First-principles data

## wolframite-type NiMoO4 in P2/c, +2% biaxial strain in the (010) plane, other dimensions held
hybrid DFT (HSE06) results
remark: not the ground state
computed Eg: 3.21 eV
measured: unstrained NiMoO4 (P2/c): band gap = 1.7 eV (polycrystal, 295 K, optical reflectance edge)